Computed values

When AlZnAsSe (space group R3m, no. 160) is calculated with HSE06, the theoretical smallest direct gap is 2.47 eV and the theoretical E_gap with SO coupling is 2.36 eV.
When HgSiN2 (space group I-42d) is calculated with a fit to the RPA's screening (on r2SCAN's bands), the screening wave vector is 1.43 Å⁻¹.
When K4OBr2 (space group I4/mmm) is calculated with r2SCAN+rVV10, the atomic volume is 30.4 Å³ per atom. Experimentally, K4OBr2 (I4/mmm) has a volume of 31.25 Å³/atom (diffraction).
When MgCo2O4 (magnesium cobalt oxide) (space group Fd-3m, no. 227) (temperature: 300) is calculated with Boltzmann equation in PBEsol, the average phonon thermal conductivity at 300 K from Boltzmann transport with the PBEsol functional is 50.95 W/mK, the PBEsol Boltzmann-transport lattice thermal conductivity κ_l along the lowest-κ direction at 300 K is 50.95 W/mK, the lattice thermal conductivity anisotropy κ_max/κ_min at 300 K (PBEsol, BTE) is 1.00, the phonon ⟨Γ/ω⟩ at 300 K (PBEsol, BTE) is 0.48 % and the κ_C/(κ_P + κ_C) at T = 300 K (PBEsol phonon BTE) is 2.07 %.